First-principles data

AlGa3N3P (space group No. 8) by HSE06 hybrid DFT → mean atomic volume 13.2 Å^3/atom
WB2 (space group No. 65) by HSE06 hybrid DFT → mean atomic volume 8.7 Å^3/atom [observed: WB2 (P6/mmm): volume = 8.03 Å³/atom (diffraction)]
BaSrTe2O6 (space group No. 148) by r2SCAN+D4 → mean atomic volume 19.2 Å^3/atom
Rb2LiAsF6 (space group Fm-3m) by N12 → mean atomic volume 14.5 Å^3/atom
Sr2ScBiO6 (space group No. 148) by r2SCAN meta-GGA → mean atomic volume 13.8 Å^3/atom
SnSe2 (space group No. 20) by r2SCAN meta-GGA → mean atomic volume 35.9 Å^3/atom [observed: SnSe2 (P-3m1): volume = 25.64 Å³/atom (diffraction)]
CsRbLi2Br3Cl (space group No. 38) by PET-OMat-S (machine-learned potential) → mean atomic volume 33.1 Å^3/atom
GeSn2 (space group No. 156) by GFN1-xTB (tight binding) → mean atomic volume 30.4 Å^3/atom
NaGeP (space group P63mc) by r2SCAN meta-GGA → mean atomic volume 21.5 Å^3/atom
MgCu4S3Te2 (space group No. 160) by MACE-MPA-0 (machine-learned potential) → mean atomic volume 21.9 Å^3/atom
K2AgAs (space group No. 63) by SevenNet-0 (machine-learned potential) → mean atomic volume 31.4 Å^3/atom [observed: K2AgAs (C2221): volume = 29.86 Å³/atom (diffraction)]
Ra2LaMoO6 (space group No. 225) by HSE06 hybrid DFT → mean atomic volume 16.2 Å^3/atom
GeP2 (space group Pa-3), at 4 GPa by DFT (PBEsol) → mean atomic volume 16.7 Å^3/atom
TaNb2V2Mo (space group No. 65) by DFT (PBEsol) → mean atomic volume 15.7 Å^3/atom
CrFeCoGe (space group No. 216) by PET-OMat-S (machine-learned potential) → mean atomic volume 12.1 Å^3/atom
Mn2As5P3 (space group P1) by r2SCAN+rVV10 → mean atomic volume 16.5 Å^3/atom
ScRhAu2 (space group P4/mmm), -3% uniaxial strain along [110] by mBEEF → mean atomic volume 16.1 Å^3/atom
InSiS3 (space group No. 162), -1% equibiaxial strain in (0001) by vdW-DF3-opt2 → mean atomic volume 21.4 Å^3/atom
Sc5TiW2Zn4 (space group I4mm) by DFT (PBEsol) → mean atomic volume 17.6 Å^3/atom
W2Ti2S7Se (space group No. 156), -1.5% equibiaxial strain in (0001) by r2SCAN+D3(BJ) → mean atomic volume 18.4 Å^3/atom
CN (space group No. 58), [010] axis strained uniaxially by -0.5% by r2SCAN meta-GGA → mean atomic volume 6.1 Å^3/atom
V5Ge (space group No. 65), under an applied pressure of 10 GPa by HSE06 hybrid DFT → mean atomic volume 12.6 Å^3/atom
Al6N5As (space group No. 157) by DFT (PBEsol) → mean atomic volume 11.9 Å^3/atom
RbHS (space group No. 63), 3 GPa, Ama2 starting geometry by BEEF-vdW → mean atomic volume 22.9 Å^3/atom